{"formula": "Mg3GeO", "sg": "#221", "xc": "r2SCAN", "lattice parameter a [Å]": 4.199, "theoretical density [g/cc]": 3.623, "average nearest-neighbour interatomic distance [Å]": 2.273}
{"formula": "Bi2In2S5O", "sg": "#1", "xc": "DD-PBE0", "calculated energy gap [eV]": 1.8}
{"formula": "KHgBiF6", "sg": "#174", "xc": "PBEsol", "lowest q = 0 optical phonon frequency ν_opt (minus sign if imaginary) [cm⁻¹]": 28.81, "mean electronic dielectric constant ε_∞": 3.365, "mean long-wavelength refractive index": 1.834, "signed birefringence (n_ε − n_ω)": 0.082}
{"formula": "KRbMgZn2Se4", "sg": "Cm", "xc": "SevenNet-l3i5 (machine-learned potential)", "formation energy per atom [eV per atom]": -1.0}
{"formula": "Hf6PtAl2", "sg": "P-62m", "case": "-1% biaxial strain in the (11-20) plane", "xc": "rMS-RPBEl", "calculated energy gap [eV]": 0.0}
{"formula": "V3GaO6", "sg": "#146", "case": "at the lattice parameters of ScV3O6", "xc": "PBEsol", "total magnetic moment per atom [μB per atom]": 0.6}
{"formula": "La3CuSnSe7", "sg": "#173", "case": "under biaxial strain of +2.4% in the (0001) plane", "xc": "r2SCAN", "atomic volume [A^3/atom]": 27}
{"formula": "Mn2InAl", "sg": "P4/mmm", "case": "on the lattice of Mn2InGa", "xc": "AM05", "total magnetic moment per atom [μB per atom]": 1.2}
{"formula": "ScAg2In", "sg": "#225", "xc": "PBEsol", "atomic volume [A^3/atom]": 19, "expt.": "volume 18.97 Å³/atom (diffraction)"}
{"formula": "dicobalt silicide (Co2Si)", "sg": "#225", "xc": "HISS", "mean density of states in a window of roughly ±0.4 eV centred on E_F [states/eV per atom]": 0.512}
{"formula": "TiAl3-type NbGa3", "case": "+0.8% [001] uniaxial strain", "xc": "HSE06", "remark": "without LO-TO splitting", "highest optical phonon frequency at Γ [cm⁻¹]": 250}
{"formula": "GaSeI", "sg": "#12", "xc": "LDA", "bulk modulus K [GPa]": 18}
{"formula": "Pb3Si5", "sg": "#121", "xc": "r2SCAN+rVV10", "atomic volume [A^3/atom]": 27}
{"formula": "VIrPd", "sg": "#194", "xc": "HSE06", "second-order elastic constant C33 [GPa]": 541.9, "second-order elastic constant C44 [GPa]": 63.44, "Poisson's ratio ν_H in the Hill approximation": 0.373, "longitudinal wave velocity of the polycrystalline aggregate [km/s]": 5.195, "polycrystalline transverse sound velocity [km/s]": 2.334, "Debye temperature (elastic) [K]": 326.2}
{"formula": "Be2Si2P3Sb", "sg": "#5", "xc": "LAK", "CBM effective mass [m_e]": 0.32}
{"formula": "Ag2NiSi", "sg": "P63/mmc", "xc": "r2SCAN", "mean density of states in a window of roughly ±0.2 eV centred on E_F [states/eV per atom]": 0.442}
{"formula": "B5Bi2As2Sb", "sg": "#160", "xc": "r2SCAN+SOC", "atomic volume [A^3/atom]": 17}
{"formula": "Li6PO5I", "sg": "F-43m", "xc": "AFQMC", "E_coh [eV per atom]": 4.494}
{"formula": "VInSbF6", "sg": "#143", "case": "under biaxial strain of +1% in the (0001) plane", "xc": "HSE06", "total magnetic moment per atom [μB per atom]": 0.3}
{"formula": "Cu3Co", "sg": "#221", "xc": "PBEsol", "total magnetic moment per atom [μB per atom]": 0.3}
{"formula": "Ti2NbGa", "sg": "Fm-3m", "xc": "PBEsol+DMFT", "long-time d-shell moment in the paramagnet (maximum over sites) [μ_B]": 0.132, "maximum short-time (τ = 0) d-shell moment [μ_B]": 1.681, "quasi-particle mass in units of the bare band mass": 1.154}
{"formula": "Tl2PBi", "sg": "I-42d", "xc": "r2SCAN+D3(BJ)", "formation energy per atom [eV per atom]": 0.2}
{"formula": "BaSrCu2", "sg": "#123", "case": "at the lattice parameters of BaSrZn2", "xc": "PBEsol", "mean density of states in a window of roughly ±0.2 eV centred on E_F [states/eV per atom]": 0.849, "average band velocity magnitude at E_F [10⁵ m/s]": 4.215, "isotropically averaged Drude plasma energy [eV]": 4.104, "intraband plasma frequency ω_p (E ∥ ab) [eV]": 3.976, "ω_p ∥ c [eV]": 4.348, "(ρλ)_avg over directions [10⁻¹⁶ Ω m²]": 15.20}
{"formula": "Y2AlInO6", "sg": "#8", "case": "-3% biaxial strain parallel to (100), zero out-of-plane strain", "xc": "HSE06", "average nearest-neighbour interatomic distance [Å]": 1.957, "shortest O nearest-neighbour distance [Å]": 1.803, "maximum first-shell O–neighbour separation r_max [Å]": 2.294}